DFT results

Within PBEsol, La3ScO6 (P3m1) (using the La3YO6 cell parameters) is found to have a calculated band gap of 3.3 eV.
Within r2SCAN, Ta2CuNiAl8 (P4/mmm) is found to have a calculated band gap of 0.0 eV.
In the lab, unstrained BN (h-BN, P63/mmc) shows a band gap of 5.9 eV (approximate). h-BN (under biaxial strain of +2% in the (0001) plane) was studied in r2SCAN, where its calculated band gap equals 3.9 eV.
Al4Se3S (P3m1) (under biaxial strain of -0.5% in the (0001) plane) was studied in GW (G0W0 from PBE), where its calculated band gap equals 2.1 eV.
GaAlB2N4 (Cm) (under biaxial strain of +1.2% in the (001) plane) was studied in GLLB-SC, where its calculated band gap equals 5.9 eV.
Within PBE, SnSiO4 (P63) (under 12 GPa pressure) is found to have a calculated band gap of 3.0 eV.
Within PBE0, CdBeSeTe (Pmm2) is found to have a calculated band gap of 2.4 eV.
Measurements on GaTe0.5Se0.5 (alloy, monoclinic, C2/m) find a band gap of 1.8 eV (nanostructure, photoluminescence). Within r2SCAN, Ga2TeSe (R3m) is found to have a calculated band gap of 0.7 eV.
CsCeO2 (P4/mmm) was studied in r2SCAN, where its calculated band gap equals 0.0 eV.
TaTi3Si4 (Pmmm) (under 4.5 GPa pressure) was studied in RPBE, where its calculated band gap equals 0.0 eV.
As measured, unstrained TaP (I41md) has a band gap of 0 eV (metallic, no gap). TaP (I41md) (shear strain of +2.25% between the [100] and [001] directions) was studied in PBE, where its calculated band gap equals 0.0 eV.
Within HSE03, BaAg2ZrTe4 (Cmm2) (+1% axial strain in the [100] direction) is found to have a calculated band gap of 1.8 eV.
Ca2NBr (R-3m) (under biaxial strain of +0.75% in the (0001) plane) was studied in r2SCAN, where its calculated band gap equals 2.8 eV.
Within PBE0@PBE, ilmenite-type KSbO3 is found to have a calculated band gap of 4.9 eV.
Ca2TiSiO6 (P4/mmm) was studied in r2SCAN, where its calculated band gap equals 2.6 eV.
When YTl3 (Pm-3m) is measured, the band gap is 0 eV (L1_2, a metal, no gap). AuCu3-type YTl3 (Pm-3m) was studied in SCAN, where its calculated band gap equals 0.0 eV.
Experimentally, LiIO3 (P63) has a band gap of 4.0 eV (room-temperature experimental gap). α-LiIO3 was studied in GW (G0W0 from PBE), where its calculated band gap equals 5.0 eV.
CdN2 (I4/mmm) was studied in PBEsol, where its calculated band gap equals 3.2 eV.
Within GFN1-xTB (tight binding), PbSi5C2Ge4 (Pm) (using the SnSi5C2Ge4 cell parameters) is found to have a calculated band gap of 0.0 eV.
Within HSE06@PBE, BaCaGa4O8 (Imm2) (under biaxial strain of -1% in the (001) plane) is found to have a calculated band gap of 4.9 eV.
Within LDA, CoNi3Si4 (R3) (under biaxial strain of +2% in the (0001) plane) is found to have a calculated band gap of 0.0 eV.
HfSSe (P3m1) (at 0.5 GPa) was studied in PBE0, where its calculated band gap equals 2.1 eV.
Within PBEsol, a free-standing 2D crystal of WMo2ReS8 is found to have a calculated band gap of 0.0 eV.
SnGeS2 (Pmn21) was studied in GW (G0W0 from PBE), where its calculated band gap equals 1.0 eV.
Pb3Hg2Te5 (C2/m) (-2.4% biaxial strain in the (100) plane) was studied in r2SCAN, where its calculated band gap equals 0.0 eV.
Experiment gives Ba2BiTaO6 (R-3) a band gap of 3.2 eV (film, 40 nm, optical absorption). cubic Ba2BiTaO6 (Fm-3m) (+1.5% uniaxial strain along [001]) was studied in HSE06@PBE, where its calculated band gap equals 3.8 eV.
W3MoS4Se4 (Pm) was studied in GFN1-xTB (tight binding), where its calculated band gap equals 1.2 eV.
Within r2SCAN+rVV10, Mo4SeS (P3m1) (using the Bi4SeS cell parameters) is found to have a calculated band gap of 0.0 eV.
Within HSE06, SiSn (Imm2) is found to have a calculated band gap of 0.3 eV.
Experiment gives SiC (4H, P63mc) a band gap of 3.23 eV (300 K). SiC (P-6m2) was studied in RPBE, where its calculated band gap equals 0.0 eV.
Within HSE06@PBE, LaYAl2O6 (R32) (under biaxial strain of +1% in the (0001) plane) is found to have a calculated band gap of 6.7 eV.
Within SCAN, Cd3HgSe2Te2 (Pmm2) (-1% biaxial strain in the (001) plane) is found to have a calculated band gap of 0.3 eV.